We ran a learned potential, on a structure that the potential relaxed and DFT didn't on LuRbF₄ in No. 63 and found that its mean atomic volume of the structure optimised with a machine-learned potential and not with DFT is 19.74 Å3/atom, its E_f (MLIP energy and geometry, not DFT-relaxed) is -3.933 eV atom⁻¹ and its MLP-predicted formation energy with respect to competing phases for a structure relaxed by the MLP only, without DFT is 48 meV/atom.
We ran a learned potential, on a structure that the potential relaxed and DFT didn't on ZrNbBe2Si2 in P-3m1 and found that its mean atomic volume of the structure optimised with a machine-learned potential and not with DFT is 13.53 Å3/atom, its E_f (MLIP energy and geometry, not DFT-relaxed) is -0.593 eV atom⁻¹ and its MLP-predicted formation energy with respect to competing phases for a structure relaxed by the MLP only, without DFT is 30 meV/atom.
We ran a learned potential, on a structure that the potential relaxed and DFT didn't on Nb₃ErC₄ in No. 166 and found that its mean atomic volume of the structure optimised with a machine-learned potential and not with DFT is 11.85 Å3/atom, its E_f (MLIP energy and geometry, not DFT-relaxed) is -0.659 eV atom⁻¹ and its MLP-predicted formation energy with respect to competing phases for a structure relaxed by the MLP only, without DFT is -11 meV/atom.
We ran a learned potential, on a structure that the potential relaxed and DFT didn't on In₂Na₄H in No. 65 and found that its mean atomic volume of the structure optimised with a machine-learned potential and not with DFT is 23.48 Å3/atom, its E_f (MLIP energy and geometry, not DFT-relaxed) is -0.129 eV atom⁻¹ and its MLP-predicted formation energy with respect to competing phases for a structure relaxed by the MLP only, without DFT is 48 meV/atom.
When RuLaC₂ in No. 9 is calculated with a learned potential, on a structure that the potential relaxed and DFT didn't, the mean atomic volume of the structure optimised with a machine-learned potential and not with DFT is 14.85 Å3/atom, the E_f (MLIP energy and geometry, not DFT-relaxed) is -0.185 eV atom⁻¹ and the MLP-predicted formation energy with respect to competing phases for a structure relaxed by the MLP only, without DFT is 57 meV/atom.
We ran a learned potential, on a structure that the potential relaxed and DFT didn't on MoNbN₃ in No. 156 and found that its mean atomic volume of the structure optimised with a machine-learned potential and not with DFT is 9.92 Å3/atom, its E_f (MLIP energy and geometry, not DFT-relaxed) is -0.555 eV atom⁻¹ and its MLP-predicted formation energy with respect to competing phases for a structure relaxed by the MLP only, without DFT is 172 meV/atom.
We ran a learned potential, on a structure that the potential relaxed and DFT didn't on ZnIr₃Ta₃Sb₂ in No. 44 and found that its mean atomic volume of the structure optimised with a machine-learned potential and not with DFT is 18.98 Å3/atom, its E_f (MLIP energy and geometry, not DFT-relaxed) is -0.466 eV atom⁻¹ and its MLP-predicted formation energy with respect to competing phases for a structure relaxed by the MLP only, without DFT is 33 meV/atom.
We ran a learned potential, on a structure that the potential relaxed and DFT didn't on RuScH₂ in No. 123 and found that its mean atomic volume of the structure optimised with a machine-learned potential and not with DFT is 9.63 Å3/atom, its E_f (MLIP energy and geometry, not DFT-relaxed) is -0.457 eV atom⁻¹ and its MLP-predicted formation energy with respect to competing phases for a structure relaxed by the MLP only, without DFT is 78 meV/atom.
When AlCaAs in No. 63 is calculated with a learned potential, on a structure that the potential relaxed and DFT didn't, the mean atomic volume of the structure optimised with a machine-learned potential and not with DFT is 21.19 Å3/atom, the E_f (MLIP energy and geometry, not DFT-relaxed) is -0.723 eV atom⁻¹ and the MLP-predicted formation energy with respect to competing phases for a structure relaxed by the MLP only, without DFT is 223 meV/atom.
When barium hexafluoroplumbate (BaPbF₆) in No. 84 is calculated with a learned potential, on a structure that the potential relaxed and DFT didn't, the mean atomic volume of the structure optimised with a machine-learned potential and not with DFT is 14.94 Å3/atom, the E_f (MLIP energy and geometry, not DFT-relaxed) is -2.808 eV atom⁻¹ and the MLP-predicted formation energy with respect to competing phases for a structure relaxed by the MLP only, without DFT is 58 meV/atom. When BaPbF6 (R-3m) is measured, the volume is 15.08 Å³/atom (diffraction).
When Li2MgSn2 in I4/mmm is calculated with a learned potential, on a structure that the potential relaxed and DFT didn't, the mean atomic volume of the structure optimised with a machine-learned potential and not with DFT is 20.11 Å3/atom, the E_f (MLIP energy and geometry, not DFT-relaxed) is -0.270 eV atom⁻¹ and the MLP-predicted formation energy with respect to competing phases for a structure relaxed by the MLP only, without DFT is 86 meV/atom.
When Pt₂BaP₂S in No. 59 is calculated with a learned potential, on a structure that the potential relaxed and DFT didn't, the mean atomic volume of the structure optimised with a machine-learned potential and not with DFT is 21.91 Å3/atom, the E_f (MLIP energy and geometry, not DFT-relaxed) is -0.701 eV atom⁻¹ and the MLP-predicted formation energy with respect to competing phases for a structure relaxed by the MLP only, without DFT is 510 meV/atom.